First-principles data

SO2 [Aea2] was studied in LDA, where its volume equals 15 Å³/atom. When SO2 (Aea2) is measured, the volume is 18.45 Å³/atom (143 K, diffraction).
W3Se2Te4 [P-6m2] was studied in rev-vdW-DF2, where its volume equals 25 Å³/atom.
Within PBEsol, ordered InP0.2Sb0.8 [I-4] (at 3 GPa) is found to have a volume of 30 Å³/atom.
Within PBEsol, Cu2HfS2Se [C2/m] is found to have a volume of 19 Å³/atom.
Lu2Cu2SrPbTe6 [Amm2] was studied in HSE06, where its volume equals 29 Å³/atom.
Ba2BiSb3Se8 [Cm] was studied in MACE-MPA-0+D3(BJ) (machine-learned potential), where its volume equals 30 Å³/atom.
Within r2SCAN+rVV10+SOC, C3H9ClSi [P21/m] is found to have a volume of 11 Å³/atom. In the lab, it shows a volume of 11.72 Å³/atom (157 K, diffraction).
Sc5Bi4Se [I4/mmm] was studied in SevenNet-0 (machine-learned potential), where its volume equals 26 Å³/atom.
ordered ScSe0.2Te0.8 [R-3m] was studied in MACE-MPA-0 (machine-learned potential), where its volume equals 25 Å³/atom.
Within PBEsol, TiNi6Sb [P4/mmm] is found to have a volume of 12 Å³/atom.
CrPtF6 [P-1] (spins alternating (010) planes) was studied in PBEsol, where its volume equals 12 Å³/atom.
Li2EuSmSi3 [Cmcm] was studied in PBE+U, where its volume equals 20 Å³/atom.
ordered PbGe0.25Si1.75 [P3m1] was studied in PBEsol, where its volume equals 25 Å³/atom.
FrAgSnCl2F4 [C2] (+0.8% biaxial strain in the (001) plane) was studied in PET-MAD-S 1.6 (machine-learned potential), where its volume equals 25 Å³/atom.
V2WO8 [Cmm2] (+0.5% biaxial strain in the (001) plane) was studied in r²SCAN, where its volume equals 13 Å³/atom.
Within r²SCAN, chalcopyrite copper indium ditelluride is found to have a volume of 30 Å³/atom. Experiment gives it a volume of 29.33 Å³/atom (diffraction).
WGe2 (tungsten digermanide) [I4/mmm] (+2.4% biaxial strain in the (110) plane) was studied in optB88-vdW, where its volume equals 17 Å³/atom.
CdAlCl5 [Immm] was studied in optB88-vdW, where its volume equals 25 Å³/atom.
Within r²SCAN, ordered Ru3Al2.5Ga1.5 [Pm] is found to have a volume of 15 Å³/atom.
Within PBEsol, Ge7Se6Te [C2/m] (at 6 GPa) is found to have a volume of 20 Å³/atom.
NpAsS [P4/nmm] was studied in PBEsol, where its volume equals 19 Å³/atom.
Within HSE06, ordered Mg0.4Cd0.6Te [I-4m2] is found to have a volume of 35 Å³/atom.
LaNiO2 [P4/mmm] (at 5 GPa) was studied in PBEsol+U, where its volume equals 12 Å³/atom.
Rh7Ag [Fm-3m] (+1.2% biaxial strain in the (001) plane) was studied in HSEsol, where its volume equals 14 Å³/atom.